Simulation summary

crystal & space group & case & functional & remark & result & lab value \\
\hline
HfZr2PdNi3Sb4 & Pm & (001) in-plane biaxial strain of +1.6% & PET-OMat-S (machine-learned potential) & - & strain energy 4.306 meV atom⁻¹; average in-plane normal stress (+ tensile, − compressive) 2.143 GPa & - \\
Y2Si2O7 & P21/m & +4.5% shear strain between [001] and [010] & r2SCAN & - & strain energy 6.702 meV atom⁻¹; shear stress τ 3.697 GPa & - \\
cobalt fluoride (CoF2) & Pa-3 & all spins aligned parallel & LDA & - & density of states within about 0.4 eV of the Fermi energy 1.153 states/eV per atom; spin polarisation of the electronic states near the Fermi level -99.75 %; maximum site-projected spin moment 2.553 Bohr magnetons & CoF2 (rutile, P42/mnm): ordered moment 2.57 μB (powder, for Co, neutron diffraction) \\
Ru2Ge3 & C2/c & - & PBEsol & doubtful: it relaxed to a cell whose proportions differ from the given one's by over 8% & atomic volume 16.7 Å³ per atom & Ru2Ge3 (Pbcn): volume 14.68 Å³/atom (diffraction) \\
TiFe5Co3 & Imm2 & - & EAM (force field) & - & B_0 174 GPa & - \\
Mg2SnGeP4 & I-4 & - & PBEsol & - & atomic volume 23.3 Å³ per atom & - \\
dihafnium silicide (Hf2Si) & I4/mcm & - & PBEsol & - & density of states within about 0.2 eV of the Fermi energy 0.412 states/eV per atom & - \\
Re2Ir3Zn & P4/mmm & - & optB88-vdW & - & density of states within about 0.2 eV of the Fermi energy 0.673 states/eV per atom & - \\
PtCd4 & Ccce & - & PBEsol & - & mean distance to the closest neighbouring atom 2.714 Å; a-axis length 6.108 Å; b 12.24 Å; c-axis lattice parameter 6.128 Å; average distance from the Cd site to its 2 nearest neighbors 2.718 Å & - \\
Sb3SeS & Cmcm & - & BEEF-vdW & - & atomic volume 28.7 Å³ per atom & - \\
Bi3MnFeSb3O14 & R-3m & - & PBEsol & not the ground state & density of states within about 0.4 eV of the Fermi energy 0.235 states/eV per atom; spin polarisation of the electronic states near the Fermi level -43.34 %; maximum site-projected spin moment 4.309 Bohr magnetons & - \\
PdPt2Si4 & R-3m & - & r2SCAN & - & a-axis length 3.856 Å; c-axis lattice parameter 25.98 Å; volumetric mass density 9.069 g/cc; mean distance to the closest neighbouring atom 2.483 Å; shortest Si–neighbor distance in the first coordination shell 2.402 Å; distance from Si to its farthest first-shell neighbor 2.706 Å & - \\